Crystal	Symmetry	Case	lab value	Functional	Remark	Result
Pb2AlNbO6	Fm-3m	-	-	LDA	-	theoretical band gap 2.51 eV
AgIn8 intermetallic	No. 139	at 4 gigapascals	-	BLYP	-	theoretical band gap 0.00 eV
C26H10F2N4S2	No. 2	-	volume 11.63 Å³/atom (298 K, diffraction)	rVV10	-	volume 11.0 Å³ per atom
NpCuS2	P21/c	-	-	PBE0-1/3	-	largest spin moment on one atom 3.625 μB
In2AlP3	Cm	-	-	mBJ	-	mean electron mass 0.33 electron masses
calcium chromium oxide (CaCrO2)	No. 123	-	-	LDA	not the ground state; doubtful	volume 10.9 Å³ per atom
PtAg3Cu4	Pmm2	+1.5% biaxial strain in the (010) plane	-	r²SCAN	-	lattice constant a 3.907 Å; lattice constant b 3.891 Å; lattice constant c 7.535 Å; density 11.21 g/cm³; mean distance to the nearest neighbour 2.658 Å; shortest distance from Pt to its first shell of neighbours 2.637 Å
C30H36Br2N2O4	No. 2	at 1 gigapascals	-	r2SCAN+D3(BJ)	doubtful	hole mass (harmonic mean over directions) 2.110 m_e
BaSbAsO6	No. 162	-	-	AM05	-	mean electron mass 0.58 electron masses
Sn3GeSi8	No. 8	uniaxial strain ∥ [001]: -0.75%	-	r²SCAN	-	density of states within about 0.4 eV of the Fermi level 0.086 states/eV per atom; energy relative to the unstrained cell 0.500 meV/atom; uniaxial stress, positive in tension -0.812 GPa
yttrium nickel selenide (Y5NiSe4)	No. 87	-	-	r²SCAN	-	energy of formation -1.73 eV per atom
Ba2Hg4Si3GeO14	Pm	-	-	r²SCAN	-	volume 15.3 Å³ per atom
H4MnAs3NS6	R3	+0.75% biaxial strain in the (0001) plane	unstrained H4MnAs3NS6 (R3): volume 17.63 Å³/atom (93 K, diffraction)	PBEsol	-	volume 17.0 Å³ per atom
lutetium aluminum oxide (Lu3AlO)	No. 221	-	-	MACE-MPA-0 (machine-learned potential)	-	lowest optical phonon at the zone centre (negative if imaginary) 67.30 cm⁻¹
CrCo2Ni9 intermetallic	No. 123	-	-	HISS	-	density of states within about 0.4 eV of the Fermi level 0.279 states/eV per atom; spin polarisation near the Fermi level -24.55 %; largest spin moment on one atom 2.932 μB
Nb2Ta3Mo4	P-3m1	-	-	optB86b-vdW	-	density of states within about 0.2 eV of the Fermi level 0.723 states/eV per atom
Ni5Si	C2/m	-	-	WC	-	density of states within about 0.2 eV of the Fermi level 1.226 states/eV per atom; spin polarisation near the Fermi level -24.18 %; largest spin moment on one atom 0.183 μB
TeAsI	No. 156	-	-	PET-MAD-S 1.6+D3(BJ) (machine-learned potential)	without LO-TO splitting	top optical phonon 216 cm⁻¹
niobium pentafluoride	No. 85	at 3 gigapascals	-	EV93	doubtful	hole mass (harmonic mean over directions) 7.778 m_e
Ag2YAsO4	No. 10	-	-	MACE-MPA-0 (machine-learned potential)	-	volume 14.2 Å³ per atom
YbAsO4	I41/amd	+3% uniaxial strain along [001], other dimensions held	-	PBEsol	doubtful	hole mass (harmonic mean over directions) 2.688 m_e
Al6PAs5	R3	-	-	WC	-	hole mass (harmonic mean over directions) 0.338 m_e
VCu8 intermetallic	No. 139	uniaxial strain ∥ [001]: +4.5%	-	r²SCAN	not the ground state	net moment 0.31 μB per atom
Ba4CoAu	C2/m	on the lattice of Ba4PtAu	-	MACE-MPA-0 (machine-learned potential)	-	shear modulus (Hill average) 5.14 GPa; Young's modulus (Hill average) 12.85 GPa; Poisson's ratio (Hill average) 0.250; longitudinal speed of sound in a polycrystal 1.848 km/s; transverse speed of sound in a polycrystal 1.067 km/s; elastic Debye temperature 96.12 K
hafnium orthosilicate	No. 216	uniaxial strain ∥ [110]: -1.2%	-	AM05	-	energy relative to the unstrained cell 0.675 meV/atom; uniaxial stress, positive in tension -0.779 GPa
Ir4As4TeS3	No. 146	-	-	HSE06	-	theoretical smallest direct gap 2.396 eV; median energy of the optical transitions 5.207 eV
tantalum tungsten sulfide (TaWS5)	No. 15	-	-	PET-OMat-S (machine-learned potential)	-	volume 21.8 Å³ per atom
Ba5Sr3Ca2Zn2 intermetallic	No. 44	-	-	MS-B86bl	-	theoretical band gap 0.00 eV
V5Ta3 intermetallic	No. 123	-	-	PET-OMAD-S (machine-learned potential)	without LO-TO splitting	top optical phonon 255 cm⁻¹
C6Al2Cl10N2S4	P-1	at 0.5 GPa	-	rVV10	-	theoretical band gap 0.76 eV
LaGe	F-43m	-	LaGe (Cmcm): volume 26.46 Å³/atom (diffraction)	PET-MAD-S 1.6 (machine-learned potential)	-	volume 40.4 Å³ per atom
Cs4RbAgO2Se	No. 123	-	-	r²SCAN	-	energy of formation -1.13 eV per atom